When PbZrSn2O8 (space group Cmm2) is calculated with SevenNet-0+D3(BJ) (machine-learned potential), the energy of formation is -1.95 eV/atom.
When HfO4Ti (space group I4_1/a) is calculated with DFT-PBE (remark: doubtful: it includes the strain energy of another functional's geometry), the energy of formation is -3.20 eV/atom. As measured, HfO4Ti (orthorhombic alpha-PbO2 type, disordered, Pbcn) has a formation enthalpy of -2034 kJ/mol, or -3.513 eV/atom (powder, 298 K, oxide-melt solution calorimetry with tabulated oxide enthalpies).
When AlAsGaN (space group P3m1) is calculated with SevenNet-0 (machine-learned potential), the energy of formation is -0.26 eV/atom.
We ran RPBE on GeO8Si2Sn (space group Pm) (remark: doubtful: it includes the strain energy of another functional's geometry) and found that its energy of formation is -1.79 eV/atom.
We ran DFT-PBEsol on AuNi (space group R-3m) (remark: doubtful: it includes the strain energy of another functional's geometry) and found that its energy of formation is 0.24 eV/atom.
When a two-dimensional (2D) nanosheet of Se8TiZr3 (space group Pmm2) (number of layers: 1) is calculated with PET-OMAD-S+D3(BJ) (machine-learned potential), the energy of formation is -0.97 eV/atom.
We ran PBE+D3 on CGe2O2 (space group I-4m2) and found that its energy of formation is -0.61 eV/atom.
We ran PET-MAD-S 1.6 (machine-learned potential) on LaRbS2 (space group R-3m) and found that its energy of formation is -2.24 eV/atom.